- FeCo2NiB2 [Cm]: LAK magnetic moment per atom 1.05 μB per atom
- cubic perovskite SrNbO3 [Pm-3m], +2.4% uniaxial strain parallel to [111]: DFT (LDA) (remark: doubtful) electronic density of states near the Fermi level (within about 0.2 eV) 0.239 states/eV per atom
- orthorhombic zinc silicon nitride: optB88-vdW me* 0.33 m₀
- epsilon-indium monoselenide: PET-MAD-S 1.6+D3(BJ) (machine-learned potential) volume per atom 29.3 Å³/atom
- monoclinic InBN2 [C2/m]: SevenNet-l3i5 (machine-learned potential) (remark: doubtful: it includes the strain energy of another functional's geometry) formation energy -0.04 eV atom⁻¹
- trigonal GaAlN2 [P3m1]: DFT (LDA) (remark: doubtful: it includes the strain energy of another functional's geometry) formation energy -1.19 eV atom⁻¹
- AlB2-type tantalum diboride: DFT-PBEsol electronic density of states near the Fermi level (within about 0.2 eV) 0.326 states/eV per atom, mean carrier speed at the Fermi energy 8.862 10⁵ m/s
- trigonal Sc2Ge2Te5 [P-3m1]: DFT (LDA) volume per atom 27.1 Å³/atom
- trigonal Al6N5P [P3m1], (0001) biaxial strain, ε = +2%: RPBE calculated band-gap energy 0.00 eV
- wurtzite lithium fluoride, (0001) biaxial strain, ε = -2%: DFT-PBEsol strain energy per atom 2.606 meV per atom, direction-averaged in-plane stress σip (positive for tension) -1.742 GPa
- calcium iodide, two-dimensional crystal: HSE06@PBE calculated Eg (direct) 5.707 eV
- tetragonal BaSrGe2O6 [P4/mmm]: DFT-PBE electronic density of states near the Fermi level (within about 0.2 eV) 0.021 states/eV per atom, shear modulus (VRH average) 106.2 GPa, E_Hill 252.6 GPa, single-crystal elastic constant C11 235.7 GPa, single-crystal elastic constant C12 87.49 GPa, single-crystal elastic constant C13 83.67 GPa
- rhombohedral potassium niobate: DFT-PBEsol ρ_calc 4.659 g cm⁻³, average nearest-neighbor distance 2.072 angstrom, unit-cell edge length a 5.657 angstrom, length of lattice vector c 6.946 angstrom, minimum Nb–neighbor distance d_min 1.902 angstrom [measured: KNbO3 (rhombic, Amm2): density 4.64 g/cm³]
- trigonal WMo2N3 [P-3m1], (0001) biaxial strain, ε = +3%: optB88-vdW electronic density of states near the Fermi level (within about 0.4 eV) 0.471 states/eV per atom
- SrBi2Te4, two-dimensional crystal: DFT-PBEsol formation energy -0.60 eV atom⁻¹
- Mg2TiGeO6 [R3], -0.8% uniaxial strain along [0001]: MACE-MPA-0 (machine-learned potential) volume per atom 10.3 Å³/atom
- YScGaN3 [P3m1], +1.5% biaxial strain in the (0001) plane: PET-OMat-S+D3(BJ) (machine-learned potential) volume per atom 11.9 Å³/atom
- rhombohedral In3Ga2Sb5 [R3m], (0001) biaxial strain, ε = -2%: DFT-PBEsol electronic density of states near the Fermi level (within about 0.2 eV) 0.034 states/eV per atom, strain energy per atom 7.924 meV per atom, direction-averaged in-plane stress σip (positive for tension) -2.008 GPa
- ZrTi2Cd2Sn2 [Fmmm]: PET-MAD-S 1.6 (machine-learned potential) volume per atom 20.3 Å³/atom
- SnSe [Pm-3m]: DFT-PBE volume per atom 24.7 Å³/atom [measured: SnSe (Fm-3m): volume 27.27 Å³/atom (diffraction)]
- LaB2 [I4/mmm]: PET-OMat-S (machine-learned potential) (remark: without LO-TO splitting) top zone-centre optical mode 1117 cm⁻¹
- Mn2ZnS3 [Immm]: SCAN (remark: not the ground state) magnetic moment per atom 1.65 μB per atom
- tetragonal Bi2FeAlO6 [P4/mmm], at a pressure of 8 GPa: PBEsol+U electronic density of states near the Fermi level (within about 0.2 eV) 0.045 states/eV per atom, spin polarization near the Fermi level 39.68 %
- cubic titanium nitride fluoride [F-43m], using the HfNF cell parameters: rSCAN min. optical phonon freq. at Γ (imag. as negative) -94.77 cm⁻¹